DFT results

AgAlS2 (space group Pna21) | HSE06 | formation energy per atom -0.9 eV per atom
LuGaB$_{2}$O$_{6}$ (space group R$\bar{3}$) | HSE06 | calculated maximum gap around the Fermi energy 6.830 eV | calculated E$_{gap}$ (HOMO-LUMO) 6.830 eV
purple plague (AuAl$_{2}$) (space group Fm$\bar{3}$m), substitutional Re on the Au site, on 1 of 16 sublattice sites | MACE-MPA-0 (machine-learned potential) | substitution energy E$_{sub}$ 1.9 eV
InGaSe2 (space group Pmma) | B1WC | calculated maximum gap around the Fermi energy 1.443 eV | calculated E$_{gap}$ (HOMO-LUMO) 1.443 eV
SnSSe (space group C2/m), two-dimensional crystal, 2-layer | HSE06+D3 | calculated energy gap 1.7 eV; vs experiment: SnSSe (alloy, P-3m1): band gap 1.59 eV (nanostructure, diffuse reflectance)
NbWS4 (space group Cm), sheet, 2 layers | r²SCAN+rVV10 | density of electronic states g(E) within roughly 0.2 eV on either side of the Fermi level 0.409 states/eV per atom
Hf$_{3}$Ti$_{2}$In$_{3}$(10$\bar{1}$0) (space group P6$_{3}$/mcm), 14.2 Å thick film | r²SCAN+SOC | E$_{vac}$ − E$_{F}$ 4.6 eV
RbKMoCl$_{4}$Br$_{2}$ (space group C2) | PET-OMat-S (machine-learned potential) | V/N 31 Å^3/atom
Hf2Nb2Ti3C7 (space group R-3m) | PBEsol | c$_{33}$ 518.1 GPa | c$_{44}$ 213.2 GPa | ν$_{H}$ 0.204
Bi2Te2S (space group C2/m) | vdW-DF3-opt2 | V/N 31 Å^3/atom; vs experiment: Bi2Te2S (R-3m): volume 32.48 Å³/atom (diffraction)
LaScGa2 (space group Fm-3m), neutral Ga vacancy, 32-atom cell, from the pure elements | r2SCAN (remark: doubtful) | E$_{f}$ 1.4 eV
Mg$_{2}$CdZn$_{2}$Te$_{5}$ (space group I$\bar{4}$m2) | AM05 | calculated energy gap 1.5 eV
MgLu2Ge2 (space group P4/mbm), In substituting for Ge, 1 in 12 | PBEsol | density of electronic states g(E) within roughly 0.4 eV on either side of the Fermi level 0.344 states/eV per atom
Ba$_{3}$InSe$_{4}$Cl (space group I4/mcm), substitutional Sn on the In site, on 1 of 4 sublattice sites | r²SCAN+rVV10 | calculated maximum gap around the Fermi energy 1.620 eV | calculated E$_{gap}$ (HOMO-LUMO) 0.209 eV
HfZr$_{3}$O (space group R$\bar{3}$m), substitutional S on the O site, on 1 of 7 sublattice sites | HSE06 | density of electronic states g(E) within roughly 0.4 eV on either side of the Fermi level 0.540 states/eV per atom
MgTl$_{2}$ZnF$_{6}$ (space group Fm$\bar{3}$m), substitutional Cu on the Zn site, on 1 of 4 sublattice sites | B3PW91 (remark: doubtful) | calculated maximum gap around the Fermi energy 2.897 eV
Ca$_{2}$PtPd(110) (space group Fm$\bar{3}$m), 9.7 Å thick film | HSEsol | E$_{vac}$ − E$_{F}$ 3.1 eV
In4Sn4Bi3Sb (space group P-43m) | r²SCAN+D3(BJ) (remark: doubtful) | density of electronic states g(E) within roughly 0.4 eV on either side of the Fermi level 0.311 states/eV per atom
2H-MoTe2 (space group P63/mmc), Lu substituting for Mo, 1 in 8 | SCAN+rVV10 (remark: doubtful: it includes the strain energy of another functional's geometry) | substitution energy E$_{sub}$ -0.1 eV
TaSe2 (space group P-6m2), Pd substituting for Ta (site 1 of 3), 1 in 16 | HSE12s (remark: doubtful: the cells may differ in a second way, such as a distortion that only some of them made, so their differences needn't come from the stated change) | density of electronic states g(E) within roughly 0.4 eV on either side of the Fermi level 0.390 states/eV per atom
VW$_{5}$Mo$_{6}$ (space group Immm), neutral vacancy on the Mo sublattice (next to 1 V and 7 W), 24 atoms per supercell | r²SCAN+SOC | density of electronic states g(E) within roughly 0.4 eV on either side of the Fermi level 0.509 states/eV per atom
Ni3InAl2 (space group P4/mmm), (110) surface, 6.2 Å film | GAM (remark: doubtful) | density of electronic states g(E) within roughly 0.2 eV on either side of the Fermi level 0.585 states/eV per atom
Pd$_{3}$Cu$_{2}$In (space group C2/m), substitutional Cd on the In site, on 1 of 6 sublattice sites | HSE06 | density of electronic states g(E) within roughly 0.4 eV on either side of the Fermi level 0.219 states/eV per atom
Pb$_{3}$CdTe$_{4}$ (space group Cmmm) | PET-OMAD-S (machine-learned potential) | formation energy per atom -0.3 eV per atom
Ga$_{2}$Al$_{5}$P$_{5}$As$_{2}$ (space group Cm), neutral vacancy on the Al sublattice (site 5 of 5), supercell size: 28 atoms, reference: pure elements | LDA (remark: doubtful: it includes the strain energy of another functional's geometry) | E$_{f}$ 4.9 eV
Ca$_{6}$ZnAl (space group C2/m), neutral Ca on the Zn site, 32 atoms per supercell | BEEF-vdW | density of electronic states g(E) within roughly 0.4 eV on either side of the Fermi level 0.901 states/eV per atom
Cu3BiTe4 (space group Fmm2) | r2SCAN | V/N 29 Å^3/atom
HfNbTi$_{2}$O$_{8}$ (space group Pmm2) | SCAN | density of electronic states g(E) within roughly 0.4 eV on either side of the Fermi level 0.434 states/eV per atom
Ag$_{2}$Cu$_{7}$Al$_{3}$ (space group Imm2), neutral vacancy on the Cu sublattice (site 2 of 4), 36 atoms per supercell | r2SCAN | average outward displacement of the defect's nearest neighbors -0.089 Å | maximum displacement of a host atom from its unrelaxed position 0.904 Å
Ca6Sn2NF (space group I4/mmm), Ge substituting for Sn, 1 in 6 | HSE06 | calculated maximum gap around the Fermi energy 0.633 eV | calculated E$_{gap}$ (HOMO-LUMO) 0.633 eV
D019 Mg$_{3}$Y | r2SCAN | density of electronic states g(E) within roughly 0.4 eV on either side of the Fermi level 0.708 states/eV per atom
HfB$_{12}$ (space group Fm$\bar{3}$m) | TM | density of electronic states g(E) within roughly 0.4 eV on either side of the Fermi level 0.100 states/eV per atom